{"formula": "RbCu2PSe4", "sg": "P3121", "xc": "r2SCAN", "ΔEf [eV/atom]": -0.44}
{"formula": "tetragonal Ag₂ZnSiTe₄", "sg": "I4̄", "xc": "r²SCAN+rVV10", "ΔEf [eV/atom]": -0.20}
{"formula": "tetragonal LuVRh₂SbAs", "sg": "P4̄m2", "xc": "r2SCAN", "ΔEf [eV/atom]": -0.81}
{"formula": "tetragonal LaBe₂C₂", "sg": "P4/mbm", "xc": "r2SCAN", "ΔEf [eV/atom]": -0.08}
{"formula": "TaNi2Pt", "sg": "Pmn21", "xc": "r2SCAN", "ΔEf [eV/atom]": -0.54}
{"formula": "rhombohedral W₂Si₃O₁₂", "sg": "R3̄c", "xc": "r²SCAN0", "ΔEf [eV/atom]": -2.62}
{"formula": "K8LiTe", "sg": "R3m", "xc": "r2SCAN", "ΔEf [eV/atom]": -0.35}
{"formula": "orthorhombic NiSi", "sg": "Pnma", "measured": "formation enthalpy = -86.3 kJ/mol", "xc": "PBEsol", "ΔEf [eV/atom]": -0.59}